W4Te2Se3S3 (R3m)
functional: r2SCAN+rVV10
ΔE$_{f}$: -0.57 eV atom⁻¹

Cs$_{3}$CuSiTe$_{4}$ (#14)
functional: DFT (r2SCAN)
magnetic moment: 0.00 μ_B/atom

Sb$_{2}$SnTe$_{4}$ (#166), temperature: 300
functional: r2SCAN+rVV10
κ$_{L}$ along the highest-κ direction at 300 K (r2SCAN, BTE): 1.48 W/mK
average lattice thermal conductivity κ$_{L}$ at 300 K without isotope scattering (Boltzmann transport equation, r2SCAN): 1.19 W/mK
4-phonon to total scattering rate ratio for heat-carrying modes (phonon BTE, r2SCAN, 300 K): 11.9 %
cutoff MFP giving half of the total lattice thermal conductivity at 300 K by the BTE with the r2SCAN meta-GGA: 7.7 nm

Tl8Cd3Zn9Te16 (P2)
functional: DFT (r2SCAN)
shear modulus μ: 16 GPa
elastic modulus: 42 GPa

GaLa$_{2}$Li$_{2}$Pr$_{4}$ (#38)
functional: DFT (r2SCAN)
ΔE$_{f}$: -0.06 eV atom⁻¹

Gd3Y13O24 (P1)
functional: DFT (r2SCAN)
ΔE$_{f}$: -3.84 eV atom⁻¹

CaDy$_{2}$N$_{6}$Ta$_{2}$W (001) (#63)
functional: DFT (r2SCAN)
surface energy per unit area: 2.14 J/m2

BiSb$_{3}$Zn$_{2}$ (#76), temperature: 900, bands: hse06, doping: 19
functional: r2SCAN's bands fitted to HSE06's (with spin-orbit coupling)
HSE06+SOC band gap of the bands used (negative for band overlap): 1.04 eV

As$_{9}$Si$_{13}$ (001) (#10)
functional: DFT (r2SCAN)
remark: perhaps lowered by a distortion
surface energy per unit area: 0.35 J/m2

AgInSe$_{4}$Zn$_{2}$ (110) (#82)
functional: r2SCAN+rVV10
surface energy per unit area: 0.79 J/m2

KTlSe (Pnma)
functional: at 0 K, the Pockels tensor
max. clamped EO coefficient r$_{ij}$: 0.00 pm/V
clamped n³r/ε in the optimal direction (ε parallel to the applied field): 0.00 pm/V
maximum clamped electro-optic figure of merit n³r: 0.00 pm/V

RbH (rubidium hydride) (#194)
functional: DFT (r2SCAN)
computed band gap E$_{g}$: 3.22 eV
experimental value: RbH (Fm-3m): optical gap = 4.91 eV (at an unstated temperature, by optical transmission)

La$_{2}$O$_{13}$Po$_{5}$ (#119)
functional: hybrid DFT (HSE06)
remark: without LO-TO splitting
highest phonon wavenumber at q = 0 (without LO–TO splitting): 565 cm⁻¹

S (P3221)
functional: optB86b-vdW
computed band gap E$_{g}$: 1.81 eV
experimental value: S (Fddd): band gap = 2.6 eV (300 K)

ordered Ba$_{0.75}$Sr$_{0.25}$O (#221)
functional: hybrid DFT (HSE06)
ΔE$_{f}$: -2.57 eV atom⁻¹

Be$_{2}$S$_{20}$Si$_{9}$ (110) (#121)
functional: DFT (r2SCAN)
surface energy per unit area: 0.14 J/m2